Computed values

BaCdSbF (P4/nmm)
functional: DFT (r2SCAN)
hole effective mass (harmonic mean over directions): 0.354 m0

pyrochlore La2Ti2O7 (Fd-3m), ε_biax = +2% in the (001) plane, all other strains zero
functional: DFT (r2SCAN)
remark: without LO-TO splitting
highest Γ-point phonon frequency: 686 1/cm

Cd2HgS3 (I-4m2), ε_biax = +2% in the (001) plane, all other strains zero
functional: Stillinger-Weber (force field)
E_strain: 8.749 meV atom⁻¹
avg. in-plane stress (+ = tension): 2.713 GPa

K3ClI2 (P-3m1), -2.4% biaxial strain in the (11-20) plane
functional: PBE0
calculated minimum direct energy gap: 5.571 eV

ordered MgGe0.5Si0.5O3 (R3), -3.6% isotropic strain within the (0001) plane
functional: DFT-PBEsol
effective mass of electrons: 0.42 m0

GeSi5 (Imm2), strained +1.2% in shear between [100] and [001]
functional: DFT-PBEsol
remark: doubtful
effective mass of electrons: 0.27 m0

CdCO (I212121), +2% biaxial strain in the (001) plane
functional: DFT-PBE
volume: 18.2 Å³ per atom

Ti2CS2 (I4/mmm)
functional: DFT-PBE
remark: doubtful: it includes the strain energy of another functional's geometry
ΔHf: -0.78 eV per atom

ordered GaTe0.5Se0.5 (P-6m2)
functional: PET-MAD-S 1.6+D3(BJ) (machine-learned potential)
VRH shear modulus G: 16.16 GPa
VRH-averaged elastic modulus E: 40.23 GPa
C11: 84.30 GPa
C12: 22.76 GPa
C13: 10.90 GPa
C33: 24.46 GPa

Zr3Al3C5 (P6_3/mmc), uniaxial strain ∥ [1-100]: -1.5%, transverse dimensions constant
functional: DFT-PBE
DOS within ~0.4 eV of EF: 0.094 states/eV per atom
E_strain: 3.708 meV atom⁻¹
uniaxial tensile stress (negative in compression): -6.379 GPa

BAlN2 (R3m)
functional: PET-OMat-S (machine-learned potential)
min. optical phonon freq. at Γ (imag. as negative): 308.9 1/cm

CoNiGeSi (P4mm)
functional: RPBE
remark: doubtful
DOS within ~0.2 eV of EF: 0.493 states/eV per atom

ordered AlP0.5Sb0.5 (P-4m2)
functional: DFT-PBE
min. optical phonon freq. at Γ (imag. as negative): 98.10 1/cm

wurtzite BP, -0.5% isotropic strain within the (0001) plane
functional: DFT (LDA)
remark: without LO-TO splitting
highest Γ-point phonon frequency: 834 1/cm
observed: unstrained BP (zinc blende, F-43m): highest zone-centre phonon = 794 cm⁻¹ (300 K, Raman scattering)

ordered Al0.75Ga0.25Sb0.5As0.5 (Fmm2)
functional: DFT-PBE
hole effective mass (harmonic mean over directions): 0.129 m0

Mg2GaVP4 (I-4)
functional: DFT (r2SCAN)
remark: without LO-TO splitting
highest Γ-point phonon frequency: 418 1/cm

Mg5Zn2O7 (Immm)
functional: hybrid DFT (HSE06)
calculated minimum direct energy gap: 4.654 eV

Au8S (F-43m), P = 4 GPa
functional: DFT (r2SCAN)
unit cell dimension a: 8.829 Å
mass per unit volume: 15.52 g/cm3
⟨dNN⟩: 2.592 Å
min. Au–1NN distance: 2.203 Å
first-shell Au bond distance (max.): 3.165 Å
volume change: -3.478 %

tetragonal BiOI (P4/nmm)
functional: PBE+D3(BJ)
calculated minimum direct energy gap: 1.857 eV
observed: smallest direct gap = 1.94 eV (298 K, optical absorption)

rock-salt SnSe (Fm-3m)
functional: SCAN
VRH shear modulus G: 32.13 GPa
VRH-averaged elastic modulus E: 80.40 GPa
C11: 138.3 GPa
C12: 11.63 GPa
C44: 19.65 GPa
Poisson's ratio νH in the Hill approximation: 0.251
observed: SnSe (Pnma): shear modulus = 9.7 GPa (ultrasonic pulse echo), Young's modulus = 26.4 GPa (ultrasonic pulse echo), Poisson's ratio = 0.37 (ultrasonic pulse echo)

Sr2CdGaBi4 (I-4m2)
functional: DFT (LDA)
ΔHf: -0.48 eV per atom

CuZn (P4/mmm)
functional: SCAN
remark: doubtful: it includes the strain energy of another functional's geometry
energy relative to the CuPt-type phase: -34.53 meV atom⁻¹

ordered CuIn0.5Al0.5O2 (P-3m1)
functional: SevenNet-0 (machine-learned potential)
VRH shear modulus G: 37.48 GPa
VRH-averaged elastic modulus E: 103.1 GPa
C11: 164.8 GPa
C12: 84.62 GPa
C13: 107.2 GPa
C33: 451.0 GPa

Pt3Se4Te2 (P3m1), ε_biax = +2% in the (0001) plane, all other strains zero
functional: DFT (LDA)
DOS within ~0.2 eV of EF: 0.353 states/eV per atom